formula, symmetry, measured, theory, E_form [eV/atom]
corundum-type Mg₄Ta₂O₉, #165, -, rVV10, -3.0
MnAl2O4 spinel, Fd-3m, formation enthalpy -2100 kJ/mol (298 K), BEEF-vdW, -2.6
Tb4GaSbS9, Aea2, -, LAK, -1.8
BaHgS2, Pmc21, -, rev-vdW-DF2, -1.3
vacancy-ordered double perovskite cesium hexabromotellurate(IV), -, -, r2SCAN-L, -1.2
alpha-gadolinium dicarbide, -, formation enthalpy -25 kcal/mol (298 K), optB86b-vdW, -0.3
rock-salt lanthanum monophosphide, #225, formation enthalpy -72.2 kcal/mol (NaCl type), MS2, -1.7
sulvanite copper niobium sulfide, -, -, r2SCAN+D3, -0.7
K2PdSe10, Pbam, -, LDA, -0.4
AlB2-type titanium diboride, #191, "formation enthalpy -304.2 kJ/mol, or -1.051 eV/atom (298 K, nitrogen equilibrium measurements)", vdW-DF3-opt2, -1.1
skutterudite rhodium triantimonide, -, "formation enthalpy -135.2 kJ/mol (powder, high-temperature direct synthesis calorimetry)", BLYP, -0.3
chalcopyrite TlCuSe₂, -, "formation enthalpy -97.22 kJ/mol (298 K, EMF with liquid electrolyte)", PBE, -0.2
MnP-type platinum monogermanide, #62, "formation enthalpy -91 kJ/mol, or -0.47 eV per atom (by direct synthesis calorimetry)", MS2, -0.5
pyrite-type platinum diantimonide, #205, "formation enthalpy -159.6 kJ/mol, or -0.5514 eV/atom (powder, high-temperature direct synthesis calorimetry)", r2SCAN+D3, -0.5
Tl₂Te (thallous telluride), #15, "formation enthalpy -92 kJ/mol, or -0.318 eV/atom (298 K)", r2SCAN+D3, -0.4
rock-salt hafnium(III) nitride, #225, "formation enthalpy -88.2 kcal/mol (B1, 298 K)", r2SCAN+D4, -1.9
Pd₃Pb, #221, formation enthalpy -118.4 kJ/mol (high-temperature direct synthesis calorimetry), AM05, -0.3
double perovskite Ca₂AlTaO₆, -, -, r2SCAN+D3, -3.4
Na₂CdSnS₄, #5, -, HSE06, -0.9
Ti₂Ga, #194, "formation enthalpy -117 kJ/mol (powder, 298 K, direct synthesis calorimetry)", "BEEF-vdW, with its ensemble's spread", -0.4
AlB2-type MgB2, P6/mmm, "formation enthalpy -13.3 kcal/mol, or -0.192 eV/atom (298 K)", r2SCAN0, -0.1
Ag₂GeS₃, #36, "formation enthalpy -198 kJ/mol (298 K, EMF)", r2SCAN, -0.3
Pd2Ga, Pnma, "formation enthalpy -193.2 kJ/mol (powder, direct synthesis calorimetry)", PBE, -0.6
A15 niobium-three-tin, #223, "NbSn0.3333 (alloy, Pm-3n): formation enthalpy -21.59 kJ/mol (298 K, Knudsen effusion mass spectrometry at high temperature)", "MACE-MPA-0 (a learned potential that was trained on PBE), at its own relaxed structure and not DFT's", -0.2